How well do first-principles methods describe Sb2O(SO4)2 (P41212)?

Volume
- calculated, HSE06: 15.93 Å³/atom
- calculated, PBEsol: 14.87 Å³/atom
- calculated, r2SCAN: 14.79 Å³/atom
- calculated, r2SCAN+rVV10: 14.02 Å³/atom
- expt.: 14.23 Å³/atom (diffraction)